Task: estimate the GGA-PBEsol result for HfTaTiVSi8 (Cm).
Answer: lattice parameter along the a axis 15.33 Å, b 3.546 Å, cell parameter along the c axis 7.154 Å, mass per unit volume 6.590 g/cm3, average nearest-neighbor distance 2.489 Å and β (conventional cell) 117.7 deg

Task: estimate the GGA-PBE result for HfZrTi2O8 (C222) (+3% equibiaxial strain in (001)).
Answer: lattice parameter along the a axis 5.703 Å, b 10.51 Å, cell parameter along the c axis 5.344 Å, mass per unit volume 5.116 g/cm3, average nearest-neighbor distance 2.014 Å and minimum first-shell distance around Ti 2.000 Å

Q: What does r²SCAN give for K3LiO2 (Pn-3m) (at 8 GPa)?
A: The lattice parameter along the a axis is 5.829 Å, the mass per unit volume is 2.620 g/cm3, the average nearest-neighbor distance is 2.524 Å, the minimum first-shell distance around Li is 2.524 Å, the longest center-to-vertex distance in the Li coordination polyhedron is 2.524 Å and the relative volume change is -14.08 %.

Q: What does GGA-PBE give for Li2AuGe (F-43m)?
A: The lattice parameter along the a axis is 6.254 Å, the mass per unit volume is 7.696 g/cm3, the average nearest-neighbor distance is 2.708 Å, the minimum first-shell distance around Ge is 2.708 Å and the longest center-to-vertex distance in the Ge coordination polyhedron is 2.708 Å.
Experimentally, Li2AuGe (F-43m) has a = 6.17 Å (diffraction).